Computed values

In experiments on ZnP2 (P43212), the shear modulus is 39.3 GPa (by ultrasound, on a single crystal). We ran rev-vdW-DF2 on ZnP₂ (R3m) (in the HgP₂ lattice) and found that its shear modulus (Hill average) is 12.17 GPa, its Young's modulus (Hill average) is 29.41 GPa, its elastic constant C11 is 89.91 GPa, its elastic constant C12 is 9.68 GPa and its elastic constant C13 is 0.99 GPa.